Simulation summary

orthorhombic MoRu$_2$IrO$_8$ (space group Imm2, No. 44), external pressure of 10 GPa / r²SCAN / lattice constant a: 6.379 Å / lattice constant b: 6.499 Å / lattice constant c: 5.993 Å / density: 8.264 g/cm³ / mean distance to the nearest neighbour: 1.926 Å / mean distance from the Mo site to its 6 nearest neighbours: 1.939 Å
rhombohedral LiCdO$_2$ (space group R$\bar{3}$m, No. 166) / SevenNet-l3i5 (machine-learned potential) / volume: 11 Å³ per atom
tetragonal Th$_2$BiN$_2$ (space group I4/mmm, No. 139), external pressure of 2 GPa / GGA-PBEsol / lowest optical phonon at the zone centre (negative if imaginary): 62.21 cm⁻¹
trigonal Ge$_2$SbGaTe$_5$ (space group P3m1, No. 156) / DFT-LDA / density of states within about 0.2 eV of the Fermi level: 0.289 states/eV per atom
tetragonal Cu$_2$CdGeTe$_4$ (space group I$\bar{4}$, No. 82), ε$_{biax}$ = +1.5% in the (110) plane / GGA-PBE / volume: 30 Å³ per atom
monoclinic In$_4$AlP$_5$ (space group Cm, No. 8), [010] axis strained uniaxially by -1.5% / PBEsol+D3(BJ) / hole mass (harmonic mean over directions): 0.194 m_e
trigonal InAlSb$_2$ (space group P3m1, No. 156) / DFT-LDA / formation energy: -0.1 eV per atom
K2Co3TiF12 (space group R-3m) / PBE+U / magnetic moment: 0.5 μB per atom
Mo2S2SeTe (space group P3m1) / rev-vdW-DF2 / volume: 20 Å³ per atom
TiSiO4 (space group Pmma), on the lattice of SnSiO4 / r²SCAN (remark: doubtful) / hole mass (harmonic mean over directions): 1.402 m_e
monoclinic Na$_4$Mn$_7$CoO$_{16}$ (space group P2/m, No. 10) / PBE+U / magnetic moment: 0.9 μB per atom
H2SeO3 (space group P1), at 6 GPa / GW (G0W0@PBEsol) / calculated band gap: 6.1 eV
NaCl-type scandium monosulfide, ε$_{biax}$ = -1% in the (001) plane / GGA-PBEsol / lowest optical phonon at the zone centre (negative if imaginary): 317.2 cm⁻¹
rhombohedral zinc tin nitride (space group R3m, No. 160) / PET-MAD-S 1.6+D3(BJ) (machine-learned potential) / formation energy: -0.1 eV per atom
monoclinic Cu$_2$InScO$_4$ (space group P2/m, No. 10) / DFT-LDA (remark: doubtful) / hole mass (harmonic mean over directions): 3.416 m_e
Cd2ZnS3 (space group P3m1) / GGA-PBE / calculated band gap: 1.2 eV
trigonal Zr$_{10}$AlSi$_6$Sn (space group P$\bar{3}$1m, No. 162) / r²SCAN / density of states within about 0.4 eV of the Fermi level: 0.563 states/eV per atom
TiFe6Ge6 (space group P6/mmm) / GGA-PBEsol / density of states within about 0.4 eV of the Fermi level: 0.940 states/eV per atom / spin polarisation near the Fermi level: -20.49 % / largest spin moment on one atom: 1.774 μB; vs observed: ordered moment = 1.68 μB (for Fe, 2 K, powder neutron diffraction)
orthorhombic MoPtNi (space group Imm2, No. 44) / RPBE / formation energy: -0.2 eV per atom
PdCu3 (space group Pm-3m), on the lattice of AuCu3 / GGA-PBEsol (remark: doubtful) / density of states at the Fermi level: 0.436 states/eV per atom / mean Fermi velocity: 6.316 10⁵ m/s
rhombohedral AlB$_4$N$_5$ (space group R3m, No. 160), (10$\bar{1}$0)-plane biaxial strain: +2%, cell clamped out of plane / PET-MAD-S 1.6 (machine-learned potential) / energy relative to the unstrained cell: 14.01 meV/atom / mean in-plane stress, positive in tension: 15.80 GPa
orthorhombic CoPd$_3$B$_2$ (space group Fmm2, No. 42) / optB86b-vdW / density of states within about 0.2 eV of the Fermi level: 0.636 states/eV per atom / spin polarisation near the Fermi level: -30.51 % / largest spin moment on one atom: 1.068 μB
monoclinic Ti$_8$CN$_3$ (space group P2/m, No. 10), external pressure of 6 GPa / r²SCAN / lattice constant a: 4.921 Å / lattice constant b: 3.030 Å / lattice constant c: 9.814 Å / density: 4.960 g/cm³ / mean distance to the nearest neighbour: 2.058 Å / shortest distance from Ti to its first shell of neighbours: 2.053 Å
trigonal Co$_2$Pd$_2$SiGe (space group P3m1, No. 156), [0001] axis strained uniaxially by -0.75% / PET-OMat-S (machine-learned potential) (remark: doubtful: it relaxed to a cell whose proportions differ from the given one's by over 8%) / energy relative to the unstrained cell: 0.104 meV/atom / uniaxial stress, positive in tension: -0.271 GPa